{"formula": "Ca7Zr4TiO16", "sg": "Cm", "xc": "r2SCAN", "remark": "the magnetic order is undecided", "total magnetic moment per atom [μ_B/atom]": 0.07}
{"formula": "LaFeB", "sg": "P4/nmm, no. 129", "xc": "r2SCAN+rVV10", "maximum local magnetic moment [Bohr magnetons]": 1.84, "saturation magnetisation μ_0M_s [T]": 0.00, "abs((N_↑ − N_↓)/(N_↑ + N_↓)) at EF [%]": 0.00, "FM stabilisation energy against the most favourable competing order [meV per magnetic atom]": -16}
{"formula": "WNi3", "sg": "Pmmn, no. 59", "case": "(001) facet", "xc": "r2SCAN", "DFT-r2SCAN H2O adsorption energy [eV]": -0.54}
{"formula": "BaSr4Au2O8", "sg": "I4/mmm, no. 139", "case": "temperature: 300, carriers: electrons, doping: 19", "xc": "AMSET in r2SCAN with spin-orbit coupling", "μe (AMSET, 300 K) [cm²/(V s)]": 24, "AMSET thermopower at n = 10¹⁹ cm⁻³ and T = 300 K [μV/K]": -206, "peak n-type thermoelectric power factor S²σ at 300 K from AMSET [μW/(cm K²)]": 4.4}
{"formula": "Y5N", "sg": "R-3m, no. 166", "case": "(0001) facet", "xc": "r2SCAN", "hydrogen adsorption energy calculated with the r²SCAN functional [eV]": -1.43, "nitrogen adsorption energy calculated with the r²SCAN functional [eV]": -2.83, "r2SCAN-calculated ΔΔE_ads(H − N) [eV]": 1.408}
{"formula": "V2Al5Ge5", "sg": "Cmcm, no. 63", "case": "(001) facet", "xc": "PBEsol", "γ_surf [J/m²]": 1.12}
{"formula": "BiInO4", "sg": "P2/c, no. 13", "xc": "the study of doping limits (r2SCAN, against HSE06's band edges)", "p-type pinning level E_pin − E_VBM [eV]": 1.71, "depth of the n-type pinning level below the bottom of the conduction band [eV]": -1.63}
{"formula": "MgGa2Se2S2", "sg": "R-3m, no. 166", "xc": "derived from HSE06+D3, and from the study of doping limits (r2SCAN+rVV10, against HSE06's band edges)", "energy difference between the n-type and p-type doping limits [eV]": 2.05}
{"formula": "Sc3Mg3In2", "sg": "R3m", "xc": "r2SCAN+rVV10", "formation energy [eV/atom]": -0.30}
{"formula": "Mg2TaN3", "sg": "Cmc21", "xc": "r2SCAN", "mean atomic volume [A^3/atom]": 13.2}
{"formula": "GaAl35As36", "sg": "P-3m1, no. 164", "xc": "r2SCAN", "bulk elastic modulus [GPa]": 93}
{"formula": "CaAgF3", "sg": "R3c, no. 161", "xc": "HSE06", "calculated direct band gap [eV]": 4.38}
{"formula": "Cr3MnAl2", "sg": "P4mm, no. 99", "case": "(110) facet", "xc": "r2SCAN", "remark": "on (110), next to Cr", "energy barrier for H2 dissociation from the molecularly adsorbed state (r²SCAN) [eV]": 0.07, "ETS for H2 dissociation in r2SCAN [eV]": -0.17, "EFS(H2 dissociation, adjacent fragments, r²SCAN) [eV]": -0.76}
{"formula": "Hf15CdSi16", "sg": "Cm, no. 8", "xc": "r2SCAN", "formation energy [eV/atom]": -0.74}
{"formula": "Al2SbAs", "sg": "I-42d, no. 122", "case": "magnesium atom occupying an aluminum lattice site (Mg_Al)", "xc": "the study of a defect (r2SCAN+rVV10, against HSE06's band edges)", "formation energy of the defect with the Fermi level at mid-gap, under growth conditions that favour it [eV]": 0.39}
{"formula": "Sr4Ti3O10", "sg": "I4/mmm, no. 139", "xc": "HSE06", "calculated direct band gap [eV]": 3.73, "calculated energy gap including spin-orbit interaction [eV]": 3.38, "theoretical density [g/cm3]": 5.10, "ΔE vs. competing phases [meV/atom]": -1, "lab value": "Sr4Ti3O10 (I4/mmm): band gap 3.39 eV (film, 49.3 nm, in the basal plane, ellipsometry and reflectivity)"}
{"formula": "bismuth indate", "sg": "R3c, no. 161", "xc": "HSE06", "calculated Eg [eV]": 4.21}
{"formula": "Mo3N2", "sg": "R-3m, no. 166", "xc": "r2SCAN+rVV10", "mean atomic volume [A^3/atom]": 11.1}
{"formula": "BiSc4Te3", "sg": "P63/mmc, no. 194", "xc": "r2SCAN", "bulk elastic modulus [GPa]": 66}
{"formula": "silver selenide", "sg": "P212121, no. 19", "xc": "r2SCAN+rVV10", "remark": "with most of the surface rearranged", "elongation ratio of the Wulff shape": 1.03, "equilibrium crystal shape (ECS) flatness": 1.06, "surface energy weighted by Wulff facet area fractions [J/m²]": 0.60, "nanoparticle formation energy (size 5 nm) [eV/atom]": -0.033, "equilibrium morphology sphericity": 0.96}
{"formula": "UZnGe2", "sg": "P4/mmm", "xc": "r2SCAN", "modulus of rigidity (G) [GPa]": 62, "Young's modulus [GPa]": 152}
{"formula": "Sc3AlO6", "sg": "R3, no. 146", "xc": "r2SCAN", "mean atomic volume [A^3/atom]": 10.8}
{"formula": "Mn2FeCr3O8", "sg": "R-3m, no. 166", "case": "element: Cr", "xc": "PBEsol+U+V", "average U value from linear response theory [eV]": 6.39, "average metal–ligand intersite Hubbard V from linear response [eV]": 0.99, "PBEsol+U+V d-orbital weight at the VBM [%]": 25}
{"formula": "zirconium silicon telluride", "sg": "P4/nmm, no. 129", "xc": "r2SCAN+D4", "modulus of rigidity (G) [GPa]": 41, "Young's modulus [GPa]": 95}
{"formula": "BaBS3", "sg": "P21/c, no. 14", "case": "neutral boron monovacancy (V_B)", "xc": "r2SCAN", "net magnetic moment of the vacancy supercell relative to the pristine supercell [Bohr magnetons]": 1}
{"formula": "Be2Sn2AsP3", "sg": "C2, no. 5", "case": "(10-1) facet", "xc": "r2SCAN", "γ_surf [J/m²]": 0.98}
{"formula": "Ta2Al4C5", "sg": "R-3m", "case": "interstitial C", "xc": "r2SCAN", "binding energy (BE) of one additional C atom [eV]": -3.75, "V(host + one C atom) − V(host) [Å3]": 3.4, "difference in total cell magnetic moment (with minus without one interstitial C atom) [Bohr magnetons]": 0.00}
{"formula": "AsN9", "sg": "P21/c, no. 14", "xc": "HSE06", "calculated Eg [eV]": 4.33}
{"formula": "Mg3ZrZn4", "sg": "P4/mmm, no. 123", "xc": "r2SCAN", "total magnetic moment per atom [μ_B/atom]": 0.00}
{"formula": "Ti2TcRh", "sg": "Fm-3m, no. 225", "case": "(110) facet", "xc": "the study of adsorption in HSE06+D4 (starting from r2SCAN's structures)", "HSE06-D4 adsorption energy of CO [eV]": -2.57}
{"formula": "cubic spinel zinc thioaluminate", "xc": "r2SCAN+rVV10", "calculated Eg [eV]": 2.89, "lab value": "band gap 3.42 eV (spinel)"}
{"formula": "Y2Sc4O9", "sg": "P-3c1, no. 165", "xc": "r2SCAN", "total magnetic moment per atom [μ_B/atom]": 0.00}